compound  symmetry  case  expt.  functional  remark  result
In$_6$PSb$_5$  P3m1  -  -  DFT (PBEsol)  -  E$_f$ -0.05 eV atom⁻¹
InKI$_2$  R3m  -  -  hybrid DFT (HSE06)  -  highest phonon frequency at q = 0 for the cell used in the calculation 107.2 cm⁻¹
Cs2SrCaCl6  Fm-3m  -  -  DFT (PBEsol)  -  average electron effective mass 0.39 m₀
InAl2As3  Imm2  -3.6% biaxial strain in the (001) plane, other dimensions held  -  DFT (r2SCAN)  without LO-TO splitting  ω$_{max}$(Γ) 395 cm⁻¹
Zn$_2$MgGe$_3$As$_6$  C2  -  -  optB86b-vdW  -  density of electronic states g(E) within roughly 0.4 eV on either side of the Fermi level 0.131 states/eV per atom
wurtzite zinc selenide  P6$_3$mc  +3% uniaxial strain along [1-100], other dimensions held  unstrained ZnSe (wurtzite, P63mc): band gap 2.8 eV (300 K, direct)  hybrid DFT (HSE06)  -  calculated band gap 2.31 eV
MgGeN2  R-3m  -0.5% uniaxial strain along [11-20]  MgGeN2 (Pna21): band gap 4.28 eV (film, optical transmittance)  HSE06@PBE  -  calculated E$_g$ (direct) 4.134 eV
B2 ZrRu  -  -  -  r2SCAN+D3(BJ)  -  density of electronic states g(E) within roughly 0.4 eV on either side of the Fermi level 0.314 states/eV per atom
SnCdRhRu  F$\bar{4}$3m  -  -  rev-vdW-DF2  -  lowest zone-center optical phonon frequency (negative if imaginary) 151.2 cm⁻¹
In$_4$P$_2$AsSb  I$\bar{4}$  -  -  PET-OMAD-S (machine-learned potential)  -  elastic constant C$_{44}$ 35.72 GPa; Poisson's ratio ν$_H$ in the Hill approximation 0.290; empirical-model Hv 3.933 GPa; aggregate compressional wave velocity V$_P$ 4.081 km/s; v$_t$ (polycrystal) 2.218 km/s; θ$_D$ from the mean sound velocity 242.2 K
TaLaBa$_2$O$_6$  R$\bar{3}$  -2.4% biaxial strain in the (10-10) plane  -  AM05  -  calculated band gap 3.58 eV
V$_2$TaSi$_6$  C222  -  -  vdW-DF  -  average volume per atom 14.0 Å3/atom